Calculations on cubic lithium chromite in Fd-3m with r2SCAN+U yield a ρ_calc of 4.34 g/cm3 and an energy relative to the most stable decomposition products of -138 meV per atom.
With DFT-r2SCAN, we obtain for monoclinic sodium hydroselenide in P2_1/m a heat of formation of -0.71 eV atom⁻¹. Measurements on NaHSe (II, R-3m) find a formation enthalpy of -27.8 kcal/mol.
Calculations on tetragonal RbAgTe in I4_1md with r2SCAN+rVV10 yield an electron band mass of 0.13 m0.
Calculations on TlSe-type KInS2 with r2SCAN+rVV10 yield an atomic volume of 24.8 Å³/atom. In the lab, KInS2 (C2/c) shows a volume of 27.91 Å³/atom (diffraction).
Calculations on tetragonal tungsten tetrabromide oxide in I4 with r2SCAN+D4 yield a calculated bandgap energy of 1.33 eV.
Calculations on rhombohedral LiSn2Sb2 in R-3m with vdW-DF-cx yield a ρ_calc of 6.02 g/cm3 and a D(EF) of 0.39 per eV per atom.
Calculations on orthorhombic CsMoAsO6 in Ima2 with DFT-HSE06 yield a calculated lowest direct bandgap of 3.50 eV.
With r2SCAN+rVV10, we obtain for cubic LiRhCuSb in F-43m an atomic volume of 14.5 Å³/atom.
Calculations on hexagonal Mg2BC in P6_3/mmc with DFT-r2SCAN yield a heat of formation of 0.07 eV atom⁻¹.
With DFT-r2SCAN, we obtain for rhombohedral Li5MgAlSn in R3m a heat of formation of -0.26 eV atom⁻¹.
With DFT-HSE06, we obtain for tetragonal RbBaOF in P4/mmm a calculated lowest direct bandgap of 3.96 eV.
With DFT-r2SCAN, we obtain for HgSnF6 in R-3 an orientation-averaged dn/dp of 19.88 10⁻³ per GPa, a highest photoelastic stress coefficient of 39.1 per TPa and a maximum acousto-optic figure of merit M2 for longitudinal waves of 20.63 10⁻¹⁵ s³/kg.